formula; symmetry; system; method; result; experiment
CoPd; R-3m; -; PBEsol; "lattice constant a 2.643 Å; lattice constant c 12.71 Å; calculated density 10.71 g/cm3; average nearest-neighbour interatomic distance 2.610 Å; shortest nearest-neighbor distance 2.610 Å"; -
SnGe4Si; P3m1; Ga-for-Si substitution (Ga_Si), 1 out of 4; PBE; "lattice constant a 4.143 Å; lattice constant c 10.23 Å; mean dopant–neighbour distance over the 4 closest atoms 2.500 Å; relative variation of the volume per atom 0.287 %"; -
WReO6; P4/mmm; Nb-for-W substitution (Nb_W), 1 out of 4; PBEsol; "lattice constant a 5.373 Å; lattice constant c 3.796 Å; mean dopant–neighbour distance over the 6 closest atoms 1.948 Å; relative variation of the volume per atom 0.873 %"; -
InGaAlAs3; P3m1; Zn-for-Al substitution (Zn_Al) (site 2 of 2), 25% Zn doping; PBEsol; "lattice constant a 4.089 Å; lattice constant c 20.33 Å; mean dopant–neighbour distance over the 4 closest atoms 2.467 Å; relative variation of the volume per atom -0.449 %"; -
Zn2SnSiO6; R3; Ga substituting for Zn (6-fold site), 1 in 8; PBE; "lattice constant a 5.164 Å; lattice constant c 13.95 Å; mean dopant–neighbour distance over the 6 closest atoms 2.085 Å; relative variation of the volume per atom 1.109 %"; -
SrAs2O6; P-31m; Ge-for-As substitution (Ge_As), 1 out of 6; PBEsol; "lattice constant a 4.918 Å; lattice constant c 5.433 Å; mean dopant–neighbour distance over the 6 closest atoms 1.906 Å; relative variation of the volume per atom 0.573 %"; -
GeSi5C5Sn; Cm; -; PBEsol; "lattice constant a 5.671 Å; lattice parameter b 9.972 Å; lattice constant c 5.722 Å"; -
InGaSeTe; R3m; N substituting for Se, under +1% of biaxial strain in the (0001) plane (on the ordered crystal's own axes), 1 in 7; PBE+D3(BJ); "lattice constant a 4.089 Å; lattice constant c 24.09 Å; mean dopant–neighbour distance over the 3 closest atoms 1.962 Å; relative variation of the volume per atom -2.464 %"; -
zinc-blende CdTe; F-43m; Cu substituting for Cd, 1 in 16; PBEsol; "lattice constant a 6.446 Å; mean dopant–neighbour distance over the 4 closest atoms 2.562 Å; relative variation of the volume per atom -2.310 %"; -
MoB4; Immm; Cd substituting for B, 1 in 20; PBEsol; "lattice constant a 2.988 Å; lattice parameter b 5.172 Å; lattice constant c 5.786 Å; mean dopant–neighbour distance over the 4 closest atoms 2.273 Å; relative variation of the volume per atom 6.637 %"; -
BiSbSTe2; R3m; -; PBE+D3(BJ); "lattice constant a 4.194 Å; lattice constant c 29.14 Å; calculated density 6.936 g/cm3; average nearest-neighbour interatomic distance 2.964 Å; average interlayer spacing 9.712 Å"; -
C; -; N substituting for C in a sheet, 1 in 54; PBE; "lattice constant a 2.463 Å; thickness d from the bottommost to the topmost atom 0.000 Å; mean dopant–neighbour distance over the 3 closest atoms 1.409 Å; relative change in area per atom -0.268 %"; -
PdNiSi2; -; (010) film, about 11 Å thick (on the ordered crystal's own axes); PBEsol; "lattice constant a 3.386 Å; lattice parameter b 5.832 Å; average nearest-neighbour interatomic distance 2.332 Å; thickness d from the bottommost to the topmost atom 9.540 Å"; -
HfZrTiN3; P3m1; -; PBE; "lattice constant a 3.169 Å; lattice constant c 7.711 Å"; -
Lu2TaNbO8; P2; P substituting for O (site 2 of 4), 1 in 16; PBE; "lattice constant a 5.112 Å; lattice parameter b 6.050 Å; lattice constant c 5.504 Å; mean distance between the dopant and the closest atom 2.485 Å; relative variation of the volume per atom 13.62 %"; -
In3Ga3As4Sb2; P3m1; -; PBEsol; "lattice constant a 4.259 Å; lattice constant c 20.99 Å"; -
YNiSb; F-43m; -; PBE; "lattice constant a 6.363 Å; calculated density 6.944 g/cm3; average nearest-neighbour interatomic distance 2.755 Å; average distance between Ni and its 8 nearest neighbours 2.755 Å"; a = 6.312 Å (diffraction)
high-temperature tetragonal NbPO5; -; -; PBEsol; "lattice constant a 6.445 Å; lattice constant c 4.059 Å"; -
RuPt2Al3; P2/m; -; r2SCAN; "lattice constant a 4.113 Å; lattice parameter b 3.262 Å; lattice constant c 6.525 Å; calculated density 11.44 g/cm3; average nearest-neighbour interatomic distance 2.607 Å; average distance between Pt and its 14 nearest neighbours 2.804 Å"; -
corundum-type Cr2O3; -; Zn-for-Cr substitution (Zn_Cr), 1 out of 16; r2SCAN; "lattice constant a 4.963 Å; lattice constant c 13.63 Å; mean dopant–neighbour distance over the 6 closest atoms 2.093 Å; relative variation of the volume per atom 0.073 %"; -
ZrTiO4; C2/m; -; PBEsol; "lattice constant a 10.86 Å; lattice parameter b 3.879 Å; lattice constant c 7.757 Å; calculated density 4.426 g/cm3; average nearest-neighbour interatomic distance 1.959 Å; β (conventional cell) 111.1 degrees"; ZrTiO4 (orthorhombic, Pbcn): density = 5.15 g/cm³ (theoretical density from unit cell)
Ti3AlC; Pm-3m; La-for-Ti substitution (La_Ti), 1 out of 24; PBEsol; "lattice constant a 4.183 Å; mean dopant–neighbour distance over the 2 closest atoms 2.331 Å; relative variation of the volume per atom 3.068 %"; -
CaCu5-type YNi5; -; Fe-for-Ni substitution (Fe_Ni) (6-fold site), 3.33% Fe doping; PBEsol; "lattice constant a 4.816 Å; lattice constant c 3.900 Å; mean dopant–neighbour distance over the 6 closest atoms 2.395 Å; relative variation of the volume per atom 0.368 %"; -
ilmenite-type LiNbO3; -; -; PBEsol; "lattice constant a 5.193 Å; lattice constant c 14.16 Å; calculated density 4.456 g/cm3; average nearest-neighbour interatomic distance 1.936 Å; average distance between Nb and its 6 nearest neighbours 2.002 Å"; "a = 5.212, c = 14.356 Å (powder, Powder X-ray Rietveld refinement); LiNbO3 (ilmenite, R3c): density = 4.628 g/cm³ (single crystal)"
21R-SiC; R3m; Ga-for-Si substitution (Ga_Si) (site 2 of 7), 4.76% Ga doping; PBEsol; "lattice constant a 3.088 Å; lattice constant c 53.08 Å; mean dopant–neighbour distance over the 4 closest atoms 1.997 Å; relative variation of the volume per atom 0.860 %"; -
WMoSe3Te; P3m1; -; PBE+D3(BJ); "lattice constant a 3.331 Å; lattice constant c 13.02 Å"; -
TiCrC2; R-3m; Fe-for-Cr substitution (Fe_Cr), 1 out of 7; PBEsol; "lattice constant a 2.940 Å; lattice constant c 14.31 Å; mean dopant–neighbour distance over the 6 closest atoms 2.023 Å; relative variation of the volume per atom -0.039 %"; -
ReWS4; -; ultrathin sheet; PBEsol; "lattice constant a 3.092 Å; lattice parameter b 5.457 Å; average nearest-neighbour interatomic distance 2.382 Å; thickness d from the bottommost to the topmost atom 3.296 Å; average distance between Re and its 6 nearest neighbours 2.388 Å"; -
CsCl-type LiPd; Pm-3m; -; PBEsol; "lattice constant a 2.940 Å; calculated density 7.411 g/cm3; average nearest-neighbour interatomic distance 2.546 Å; shortest nearest-neighbor distance 2.546 Å"; a = 2.986 Å (diffraction)
InGaSSe; R3m; N-for-S substitution (N_S) (next to 3 In), 1 out of 8; r²SCAN+D3(BJ); "lattice constant a 3.783 Å; lattice constant c 48.08 Å; mean dopant–neighbour distance over the 3 closest atoms 2.139 Å; relative variation of the volume per atom -1.858 %"; -
AlIn5N6; P31m; -; PBE; "lattice constant a 6.064 Å; lattice constant c 5.657 Å; calculated density 6.314 g/cm3; average nearest-neighbour interatomic distance 2.063 Å; average distance between In and its 4 nearest neighbours 2.184 Å"; -
InAlN2; P3m1; S-for-N substitution (S_N) (site 2 of 6), 1 out of 18; PBEsol; "lattice constant a 3.340 Å; lattice constant c 16.62 Å; mean dopant–neighbour distance over the 4 closest atoms 2.326 Å; relative variation of the volume per atom 3.644 %"; -